Computed values

Crystal, Space group, Case, Method, Remark, Result, lab value
Na6SbPS8, P-4, -, MACE-MPA-0 (machine-learned potential), -, transverse speed of sound in a polycrystal 1.392 km/s; elastic Debye temperature 164.8 K, -
Ru2GeSi, P4/mmm, "(110) surface, 6.3 Å film", DFT (PBEsol), -, computed band gap 0.0 eV, "bulk RuSi0.5Ge0.5 (alloy, P213): band gap = 0.2 eV (electrical transport)"
ZnHgSeTe, "P3m1, No. 156", "(11-20) surface plane, film 4.3 angstroms in thickness", rSCAN, doubtful: it includes the strain energy of another functional's geometry, surface energy 0.2 J/m², -
cubic perovskite barium tin oxide, -, -, DFT (PBEsol), -, computed band gap 0.7 eV, band gap = 3.1 eV (perovskite)